Calculated properties

SiC [P63mc], under biaxial strain of +1.6% in the (0001) plane, other dimensions fixed by HSE06@PBE -> theoretical VBM–CBM gap 2.86 eV; vs experiment: unstrained SiC (α, P63mc): band gap 3.0 eV (300 K)
MgZn4O5 [I-4m2] by AM05 -> theoretical VBM–CBM gap 1.04 eV; vs experiment: Zn0.8Mg0.2O (alloy, wurtzite, P63mc): optical gap 3.75 eV (film, 300 K, nominal composition, Mg fraction 0.1725 by EDX, Tauc plot of absorption)
CuAu-ordered Ga0.5Al0.5N [P-4m2], -3% [001] uniaxial strain by HSE06@PBE -> theoretical VBM–CBM gap 4.07 eV
TiSi [Cmmm] by PBE -> theoretical VBM–CBM gap 0.00 eV; vs experiment: TiSi (Pnma): band gap 0 eV (metallic, no gap)
rock-salt ScN, +1% [001] uniaxial strain by AM05 -> theoretical VBM–CBM gap 0.00 eV; vs experiment: unstrained ScN (rock salt, Fm-3m): band gap 1.2 eV (ARPES)
ZnSe, under biaxial strain of -1% in the (001) plane by PBEsol0 -> theoretical VBM–CBM gap 2.53 eV; vs experiment: unstrained ZnSe (F-43m): band gap 2.58 eV (298 K)
Cs2OsCl3Br3 [Fmm2] by PBE -> theoretical VBM–CBM gap 0.00 eV
VWB4 [P-6m2] by PBE -> theoretical VBM–CBM gap 0.00 eV
ZnO by WC -> theoretical VBM–CBM gap 0.62 eV; vs experiment: band gap 3.25 eV
LuYO3 [P3m1] by PBE0@PBE -> theoretical VBM–CBM gap 6.66 eV
Al3O4 [Imma] by RPBE -> theoretical VBM–CBM gap 0.00 eV
TaTiRu2 [P4/mmm] by r2SCAN -> theoretical VBM–CBM gap 0.00 eV
LaTi2SbO6 [Cm] by SCAN -> theoretical VBM–CBM gap 0.00 eV
SrBiSe2F, two-dimensional (2D) nanosheet, constrained to the SrBiS2F lattice by HSE06@PBE -> theoretical VBM–CBM gap 1.13 eV
cubic SrTiO3 [Pm-3m] by GW (G0W0 from LDA) -> theoretical VBM–CBM gap 3.39 eV; vs experiment: band gap 3.2 eV (powder, photoelectrochemical photocurrent spectrum)
InAl5N6 [Cm], under uniaxial strain of -1.5% in the [100] direction, other dimensions fixed by PBEsol -> theoretical VBM–CBM gap 2.56 eV
KHgCO3F [P-6m2] by r2SCAN (remark: doubtful) -> theoretical VBM–CBM gap 0.62 eV
CaF2-type CoSi2, under biaxial strain of -1.5% in the (001) plane by PBEsol -> theoretical VBM–CBM gap 0.00 eV
W3CrO12 [Pmm2], constrained to the W3MoO12 lattice by PBE (remark: doubtful) -> theoretical VBM–CBM gap 0.00 eV
LaLuO3 [C2/m], +1% [100] uniaxial strain by vdW-DF2 -> theoretical VBM–CBM gap 3.83 eV; vs experiment: LaLuO3 (Pnma): optical gap 5.6 eV (at an unstated temperature, on a single crystal)
NaC [I41/acd] by PBEsol -> theoretical VBM–CBM gap 3.26 eV
Mg2Zn2S3Se [Pm] by GLLB-SC -> theoretical VBM–CBM gap 3.47 eV
Ti3O [P312], under biaxial strain of -2% in the (0001) plane by GFN1-xTB (tight binding) -> theoretical VBM–CBM gap 0.00 eV
Au5Sb [R32], +1.6% biaxial strain in the (0001) plane, other dimensions held by PBE+D3(BJ) -> theoretical VBM–CBM gap 0.00 eV